First-principles data

We ran r²SCAN+rVV10 on Ti2Al2Mn5K3O18 (space group P1, triclinic) and found that its volume is 13.6 Å³ per atom.
We ran DFT-r2SCAN on InCu6 (space group P-3m1, trigonal) and found that its volume is 13.3 Å³ per atom.
When Mn3AsO8H4 (Pnma) is measured, the volume is 10.31 Å³/atom (293 K, diffraction). We ran r²SCAN+U on Mn3AsO8H4 (space group Pnma, orthorhombic) and found that its volume is 10.4 Å³ per atom.
We ran DFT-r2SCAN on RuHfZnO6 (space group P-1, triclinic) and found that its volume is 11.2 Å³ per atom.
When LaCoNiIr3 (space group P-6m2) is calculated with DFT-r2SCAN, the volume is 16.4 Å³ per atom.
We ran DFT-r2SCAN on Ni3Co3Mo (space group P21/m, monoclinic) and found that its volume is 11.2 Å³ per atom.
When Ge3Se4 (space group R-3m, rhombohedral) (NSP calculation) is calculated with r²SCAN+rVV10, the volume is 22.1 Å³ per atom.
We ran DFT-r2SCAN on MoYb2N4 (space group Fddd, orthorhombic) and found that its volume is 14.2 Å³ per atom.
We ran DFT-HSE06 on Sr2Fe3O6Se (space group I-42m) and found that its volume is 19.7 Å³ per atom.
We ran DFT-r2SCAN on Pt3Ge7Ru4O21 (space group Cmc21, orthorhombic) (NSP calculation) and found that its volume is 10.1 Å³ per atom.
When Ti2Ag2O5 (space group C2/m, monoclinic) (NSP calculation) is calculated with DFT-r2SCAN, the volume is 12.4 Å³ per atom.
We ran DFT-r2SCAN on MoCrRh5Pt (space group Amm2) and found that its volume is 14.0 Å³ per atom.